La<sub>6</sub>Pd<sub>3</sub>PtGe<sub>4</sub> in C2 by HSE06 → formation energy per atom -1.01 eV/atom
Sc<sub>3</sub>PdO, (100) surface slab, about 9 Å thick (on the ordered crystal's own axes), with Bi for the outermost Sc by r²SCAN → near-Fermi-level density of states (DOS, window half-width ≈ 0.2 eV) 0.590 states/eV per atom
In2Ga5AlP8 in P3m1, neutral P vacancy (site 6 of 8), 48-atom cell by PBE0 (remark: doubtful) → computed energy gap between occupied and unoccupied states 0.000 eV, total spin magnetic moment of the cell 1 μ_B
SrLaCoH<sub>6</sub>(110) surface in F-43m, 5.1 Å film by HISS (remark: doubtful) → electron affinity 2.48 eV
2H-niobium diselenide, Sc incorporated on the Nb sublattice, 12.5% Sc by rVV10 (remark: doubtful: the cells may differ in a second way, such as a distortion that only some of them made, so their differences needn't come from the stated change) → near-Fermi-level density of states (DOS, window half-width ≈ 0.4 eV) 0.629 states/eV per atom
La<sub>3</sub>AgO<sub>6</sub>(110) surface in P2/m, 9.5 Å film by PBEsol → surface energy γ 0.70 J/m^2
BaCaPt in P4/nmm by BEEF-vdW (remark: doubtful) → near-Fermi-level density of states (DOS, window half-width ≈ 0.2 eV) 0.527 states/eV per atom
Ir3Ni in I4/mmm, (100) surface, 9.4 Å film by PBEsol → work function Φ 5.52 eV
HgGeS in Pmn2<sub>1</sub> by BEEF-vdW (remark: doubtful: it relaxed to a cell whose proportions differ from the given one's by over 8%) → cell volume per atom 29.8 Å3/atom
Ge2S3Se, sheet by HSE12 → computed VBM–CBM gap 1.08 eV
LaNbSi3 in P63/mmc, neutral Nb vacancy, 30-atom cell by HSE06 → near-Fermi-level density of states (DOS, window half-width ≈ 0.4 eV) 0.332 states/eV per atom
titanium orthosilicate (TiSiO<sub>4</sub>) in Pmmm by rigid-ion Morse (force field) → cell volume per atom 9.4 Å3/atom
MoRh<sub>3</sub>Al<sub>2</sub>(110) surface in P4/mmm, 4.0 Å film by r2SCAN+rVV10 → work function Φ 4.78 eV
Cu2HfP2 in P-3m1, (0001) surface, 12.1 Å film by HSE06 → computed VBM–CBM gap 0.00 eV
PuB12 in Fm-3m, (001) surface, 7.4 Å film by r²SCAN → work function Φ 5.23 eV
Ba6NiCu in P-31c, (11-20) surface, 7.6 Å film by r²SCAN → work function Φ 2.26 eV
TiRu<sub>3</sub>P<sub>2</sub> in Pmc2<sub>1</sub>, neutral antisite Ru on the P sublattice (next to 8 Ru and 1 Ti), 24-atom cell by HISS → near-Fermi-level density of states (DOS, window half-width ≈ 0.4 eV) 0.253 states/eV per atom
cinnabar-type mercury selenide in P3<sub>2</sub>21 by PBEsol+D3 → computed max. energy gap near E<sub>F</sub> 0.802 eV, computed energy gap between occupied and unoccupied states 0.802 eV [measured: HgSe (F-43m): band gap 0.0 eV (zero-gap material)]
RbHS in R3m, (11-20) surface, 10.3 Å film by HSE12s (remark: doubtful: it includes the strain energy of another functional's geometry) → surface energy γ 0.18 J/m^2
Li<sub>2</sub>CaHfF<sub>8</sub> in I-4, O incorporated on the F sublattice (next to 1 Hf and 1 Li), 1 in 32 by r²SCAN → total spin magnetic moment of the cell 1 μ_B, largest on-site spin moment 0.819 μ_B
Sc<sub>8</sub>Ir<sub>2</sub>CuAu<sub>3</sub>In<sub>2</sub> in Pm by PBEsol → near-Fermi-level density of states (DOS, window half-width ≈ 0.4 eV) 0.653 states/eV per atom, maximum zone-centre phonon frequency ω<sub>max</sub> of the modelled cell 263.5 1/cm, enthalpy of mixing ΔH<sub>mix</sub> from the R-3m end members Sc<sub>4</sub>IrCu<sub>2</sub>In and Sc<sub>4</sub>IrAu<sub>2</sub>In 0.936 meV atom⁻¹
InVSe2 in P-6m2, Zn substituting for In, 1 in 9 by HSE06 → substitutional energy 0.50 eV
epsilon-indium monoselenide, Re incorporated on the In sublattice (site 2 of 2), 1 in 16 by r²SCAN (remark: doubtful) → computed energy gap between occupied and unoccupied states 0.338 eV
InGaAl2S6 in C2/c, neutral S vacancy (next to 1 Al, 1 Ga and 1 In), 40-atom cell, from the pure elements by r²SCAN → formation energy 2.19 eV
Pt2Cu5Zn in Pbam, neutral Zn-on-Pt antisite, 32-atom cell, from the pure elements by r²SCAN → formation energy 0.76 eV
epsilon-dititanium nitride in P4<sub>2</sub>/mnm by HSE06 (remark: doubtful: it includes the strain energy of another functional's geometry) → formation energy per atom -1.43 eV/atom [measured: formation enthalpy -397.4 kJ/mol, or -1.373 eV/atom (handbook value quoted as experimental)]
TiMoS<sub>3</sub>Te in P3m1, Bi incorporated on the Mo sublattice (next to 6 S), 1 in 6 by OFR2 → near-Fermi-level density of states (DOS, window half-width ≈ 0.4 eV) 0.453 states/eV per atom
Co3Al in P-6m2, (11-20) surface, 3.8 Å film by r²SCAN (remark: doubtful: it includes the strain energy of another functional's geometry) → surface energy γ 2.17 J/m^2
MgScTiS<sub>4</sub> in Imma, neutral vacancy on the Mg sublattice, 28-atom cell by PBEsol+DMFT (remark: doubtful: differences from other cells or methods may come from unequal k-meshes, smearings or other settings) → max. d-shell μ<sub>inst</sub> 1.478 μ_B
CoAl<sub>4</sub> in I4/mmm, neutral C interstitial defect, 25-atom cell by HSEsol → near-Fermi-level density of states (DOS, window half-width ≈ 0.4 eV) 0.289 states/eV per atom
RbSrCl2Br in P4/mbm, (100) surface, 7.6 Å film by GW (G0W0 from r2SCAN) (remark: doubtful) → computed direct gap E<sub>g</sub>,dir 7.991 eV
TiMn<sub>3</sub>Co<sub>4</sub> in Im-3m by PET-OMat-S (machine-learned potential) → cell volume per atom 12.0 Å3/atom